Ti2Zr3Mg in P4/mmm, #123 / DFT-PBEsol / density of states N(E) averaged over approximately EF ± 0.2 eV 1.099 states/eV per atom / G_VRH 40.20 GPa / Young's modulus (Voigt–Reuss–Hill average) 103.8 GPa / c11 151.6 GPa / c12 37.85 GPa / c13 59.70 GPa
delafossite CuScO2 in R-3m, #166 / DFT-r2SCAN / G_VRH 46.83 GPa / Young's modulus (Voigt–Reuss–Hill average) 127.1 GPa / c11 221.7 GPa / c12 72.25 GPa / c13 105.4 GPa
4H-ZnS in P6_3mc, #186, pressurized to 2.5 GPa / DFT-r2SCAN / κl,avg (300 K) 32.44 W/m·K / lattice thermal conductivity κ⊥ (normal to c) at 300 K 33.25 W/m·K / c-axis lattice thermal conductivity at 300 K 30.82 W/m·K / Tr(κL)/3 at 300 K with zero isotopic mass variance 37.03 W/m·K; vs experiment: ZnS (cubic, F-43m) at ambient pressure: thermal conductivity 0.27 W/(cm K) (300 K); ZnS (phase not stated) at ambient pressure: thermal conductivity 27.2 W/(m K) (293 K); ZnS (wurtzite, P63mc) at ambient pressure: thermal conductivity 27 W/(m K) (in the basal plane)
Ag2AlBO4 in I-4 / DD-r2SCANH+SOC / computed Eg^dir 3.778 eV
B6Sb5P in P31m, #157 / r2SCAN+D3(BJ) / hole conductivity effective mass (directional harmonic mean) 0.291 m_e / Γ-point frequency of the computational cell's topmost phonon branch 699.0 1/cm / ΔE_mix vs. P63mc BP and P63mc BSb 36.16 meV atom⁻¹
Mg2GeSe4 in I-42m, #121 / PBEsol+D3 (remark: doubtful: it relaxed to a cell whose proportions differ from the given one's by over 8%) / formation enthalpy -0.80 eV atom⁻¹
Ga4PNSb2 in Amm2, #38 / DFT-HSE06 / V/N 21.7 Å³ per atom
AgMg2BaSi in I4mm, #107 / PET-OMAD-S (machine-learned potential) / V/N 24.5 Å³ per atom
MoNb2N3 in Cm / BEEF-vdW / formation enthalpy -0.83 eV atom⁻¹
312 MAX phase Ti3C2Ge / optB88-vdW / density of states N(E) averaged over approximately EF ± 0.4 eV 0.334 states/eV per atom
SnPtMo2S8 in P-6m2 / DFT (LDA) (remark: doubtful: it includes the strain energy of another functional's geometry) / formation enthalpy -0.54 eV atom⁻¹
CdCaSrAsSb in Cmc2_1, #36, uniaxial [100] strain of +1% / r2SCAN+D4 / computed Eg 0.97 eV
NbTa3As4 in C2, #5 / DFT-r2SCAN (remark: without LO-TO splitting) / highest phonon wavenumber at q = 0 (without LO–TO splitting) 288 1/cm
ReO3-type WO3, under biaxial strain of +1.2% in the (111) plane / DFT-HSE06 / V/N 13.7 Å³ per atom; vs experiment: unstrained WO3 (P21/c): volume 13.24 Å³/atom (diffraction)
ZnCdTl2F6 in P4/mmm, #123 / DFT (LDA) / formation enthalpy -2.16 eV atom⁻¹
LaSrAsS in R3m, #160 / vdW-DF-cx / hole conductivity effective mass (directional harmonic mean) 0.525 m_e / G_VRH 38.31 GPa / Young's modulus (Voigt–Reuss–Hill average) 94.59 GPa / c11 110.3 GPa / c12 30.72 GPa